Simulation summary

Ag2CeIn (P4_2/mmc, no. 131)
functional: r2SCAN
magnetization M: 0.32 Bohr magnetons per atom

CdTe4Zn3 (P-4m2, no. 115)
functional: PBEsol
shear modulus (VRH average): 21.15 GPa
Young's modulus (Voigt–Reuss–Hill average): 55.38 GPa
elastic tensor component C11: 81.61 GPa
elastic tensor component C12: 23.93 GPa
elastic tensor component C13: 39.33 GPa

CsF4P (C2, no. 5)
functional: RPA@r²SCAN
enthalpy of formation: -2.59 eV atom⁻¹

Cr2Fe (Cmcm, no. 63)
functional: MVS
magnetization M: 0.77 Bohr magnetons per atom

Ag3HfF7 (Cm), +2.4% uniaxial strain along [100], other dimensions held
functional: HSE06
calculated min. direct gap: 3.556 eV

C10H2Br2O2S2 (C2/c, no. 15)
functional: DD-r²SCANH
calculated energy band gap: 2.34 eV

β-beryllium oxide, -3% strain applied along the [100] axis
functional: r²SCAN-L
orientationally averaged effective hole mass (harmonic average): 1.931 mₑ
E_strained − E_unstrained: 5.920 meV per atom
applied uniaxial stress (σ > 0 for tension): -8.281 GPa

F2InMoO (P4/mmm, no. 123)
functional: vdW-DF-cx
enthalpy of formation: -1.65 eV atom⁻¹

wurtz-stannite AgCd2GaS4, -4.5% biaxial strain parallel to (001)
functional: HSE06
calculated min. direct gap: 2.083 eV
lab value: unstrained AgCd2GaS4 (Pmn21): band gap 2.15 eV (300 K)

CoPdSi2Zr2 (C2/m, no. 12)
functional: r2SCAN
atomic volume: 15.6 Å³ per atom

C4Si3 (C2/m, no. 12), shear strain of +4.5% between the [100] and [010] directions
functional: HSE06
electron effective mass: 0.37 mₑ

Al3As4Ga3Sb2 (P3m1, no. 156)
functional: PET-OMAD-S (machine-learned potential)
frequency of the lowest Γ-point optical mode (negative values denote imaginary frequencies): 34.81 1/cm

titanium diselenide (R-3m, no. 166), P = 8 GPa
functional: rMS-RPBEl
density of states N(E) averaged over approximately E_F ± 0.2 eV: 0.302 states/eV per atom
average v_F: 5.078 10⁵ m/s

Lu2AlNbO7 (Cm), -0.8% biaxial strain in the (001) plane
functional: HSE06@PBE
calculated min. direct gap: 6.399 eV

CMo2NTi2 (Imm2, no. 44), -1.5% biaxial strain parallel to (100)
functional: r2SCAN
density of states N(E) averaged over approximately E_F ± 0.2 eV: 0.869 states/eV per atom
E_strained − E_unstrained: 6.389 meV per atom
avg. in-plane stress (+ = tension): -4.183 GPa

MoNb2S2Se4 (P3m1, no. 156), +2.4% strain applied along the [11-20] axis
functional: LDA
calculated energy band gap: 0.00 eV

Hg3PbTe4 (Cm, no. 8)
functional: r2SCAN
atomic volume: 38.6 Å³ per atom

Nb2MoSe4Te2 (P3m1), -1.5% uniaxial strain along [1-100], other dimensions held
functional: r²SCAN+rVV10
average nearest-neighbor distance ⟨d_NN⟩: 2.631 Å
shortest Mo nearest-neighbour distance: 2.704 Å
maximum first-shell Mo–neighbour separation r_max: 2.715 Å

MnNi7 (P-6m2, no. 187)
functional: PBEsol
mass per unit volume: 9.102 g cm⁻³
average nearest-neighbor distance ⟨d_NN⟩: 2.448 Å
unit-cell edge length a: 4.937 Å
lattice constant c: 4.025 Å
average nearest-neighbor distance at the 12-coordinate Mn site: 2.474 Å

C8H9NOS (P-1, no. 2)
functional: HSE06+D3
calculated min. direct gap: 4.597 eV

Ge3SSe2SnTe (Pm, no. 6), Pm atomic arrangement with 46% mixed pairs
functional: HSE06
remark: doubtful: it includes the strain energy of another functional's geometry
relative energy vs. the Pm ordering with 62% heteroatomic pairs: 13.05 meV per atom

KNp2Te6 (Immm, no. 71), +3% biaxial strain parallel to (001)
functional: r2SCAN
atomic volume: 36.7 Å³ per atom

Fe7Pt (P4/mmm, no. 123)
functional: SevenNet-0 (machine-learned potential)
shear modulus (VRH average): 38.50 GPa
Young's modulus (Voigt–Reuss–Hill average): 108.8 GPa
elastic tensor component C11: 287.9 GPa
elastic tensor component C12: 142.7 GPa
elastic tensor component C13: 200.1 GPa
elastic tensor component C33: 229.5 GPa

Co3Ni4RuSi4 (P-1, no. 2), +1% biaxial strain parallel to (100)
functional: r²SCAN+SOC
density of states N(E) averaged over approximately E_F ± 0.4 eV: 0.776 states/eV per atom